Computed values

[r2SCAN meta-GGA] ZrW2O6 [P42/mnm]: incompressibility = 246 GPa
[HSE06 hybrid DFT] GaAuBa [#198]: computed band gap = 0.00 eV
[DFT (PBEsol)] Ta2Hf2Mg3S8 [#10]: formation enthalpy = -1.35 eV per atom
[GW (G₀W₀@r²SCAN)] lutetium orthotantalate [#88]: computed band gap = 6.65 eV
[self-consistent phonons (a learned potential corrected by PBEsol, on DFT's structure as the potential relaxed it when warm)] CsBeVO4 [P-3m1], temperature: 300: static ω_min in the superlattice (300 K, SCPH, PBEsol-corrected MLIP) = 8 cm-1, static ω_min of the cell-doubling modes (SCPH, 300 K, PBEsol-corrected potential) = 8 cm-1, static frequency of the lowest zone-center optical phonon at 300 K (SCPH, PBEsol-corrected potential) = 42 cm-1, static frequency of the lowest zone-center optical phonon, if polar, at 300 K (SCPH, PBEsol-corrected potential) = 42 cm-1, degree of anharmonicity at 300 K from SCPH with a PBEsol-corrected machine-learning potential = 0.23, V(300 K) from SCPH with a PBEsol-corrected MLIP = 15.72 Å³ per atom
[r²SCAN+rVV10] V2SeS [P-6m2]: D_calc = 5.25 g/cm3, decomposition energy ΔE_d (compound minus competing phases) = 18 meV per atom, atomisation energy per atom = 5.09 eV per atom
[r2SCAN meta-GGA] PbAu2Mg [#194]: formation enthalpy = -0.27 eV per atom
[r²SCAN+rVV10] Zr3N3SCl [#166]: V/N = 15.5 Å³ per atom
[r2SCAN meta-GGA] CuRuMgSc [#216]: modulus of rigidity = 49 GPa, tensile modulus = 129 GPa
[r2SCAN meta-GGA] Co3LaB2 [#191], spin polarization neglected: formation enthalpy = -0.24 eV per atom
[r²SCAN+U] CrNbO4 [Cmmm]: modulus of rigidity = 113 GPa, tensile modulus = 292 GPa; vs measured: CrNbO4 (alloy, P42/mnm): shear modulus 100 GPa, Young's modulus 253 GPa
[r²SCAN+U] FeKGe2O6 [#43]: largest site-resolved magnetic moment = 3.81 Bohr magnetons, magnetisation μ_0M = 0.00 T, energy gain of the FM state over the most stable alternative spin configuration = -5 meV per magnetic atom
[r²SCAN+rVV10] WMnO5 [#2]: D_calc = 7.34 g/cm3, decomposition energy ΔE_d (compound minus competing phases) = 55 meV per atom, atomisation energy per atom = 5.90 eV per atom
[r2SCAN meta-GGA] CaCs2Si4 [#11]: D_calc = 3.07 g/cm3, decomposition energy ΔE_d (compound minus competing phases) = 35 meV per atom, atomisation energy per atom = 3.40 eV per atom
[r2SCAN meta-GGA] Tc2CaBaO6 [#140]: D_calc = 6.23 g/cm3, decomposition energy ΔE_d (compound minus competing phases) = 53 meV per atom, atomisation energy per atom = 5.74 eV per atom
[r2SCAN meta-GGA] PdVS2 [P63/mmc]: V/N = 15.9 Å³ per atom
[r²SCAN+rVV10] SnNaCsSe3 [#63]: D_calc = 4.38 g/cm3, decomposition energy ΔE_d (compound minus competing phases) = 31 meV per atom, atomisation energy per atom = 3.25 eV per atom
[optB86b-vdW] SrKSb [#194]: V/N = 34.3 Å³ per atom
[r²SCAN+U] Co5Cu4O9 [#8]: formation enthalpy = -1.00 eV per atom
[DFT (PBEsol)] Fe8H3 [#55]: D_calc = 8.72 g/cm3, DOS(E_F) = 0.90 per eV per atom
[DFT (PBEsol)] Bi2GeTeO8 [P-1]: formation enthalpy = -1.33 eV per atom
[r2SCAN meta-GGA] AlBN2 [#122]: computed minimum direct band gap = 3.49 eV
[r²SCAN with spin-orbit coupling] SrLiAs [#62]: valley splitting Δ_v of the valence band edge at the r²SCAN level = 0.000 meV
[r2SCAN meta-GGA] Mn2RbSbS [#107]: D_calc = 4.39 g/cm3, decomposition energy ΔE_d (compound minus competing phases) = -10 meV per atom, atomisation energy per atom = 3.35 eV per atom